How well do first-principles methods describe NaH3SO5 (Cc)?

Volume: measured: 10.83 Å³/atom (diffraction) | calculated: a learned potential, on a structure that the potential relaxed and DFT didn't, by a learned potential, on a structure that it relaxed and DFT didn't 10.51 Å³/atom
Formation energy: measured: -1421.7 kJ/mol, or -1.4735 eV/atom (formation enthalpy, 298.15 K); -339.2 kcal/mol, or -1.471 eV/atom (formation enthalpy, 298 K); -1421 kJ/mol, or -1.473 eV/atom (formation enthalpy, 298.15 K, critically evaluated thermochemical data); -1420 kJ/mol, or -1.472 eV/atom (formation enthalpy, monoclinic, 298 K) | calculated: a learned potential, on a structure that the potential relaxed and DFT didn't, by a learned potential, on a structure that it relaxed and DFT didn't -1.545 eV/atom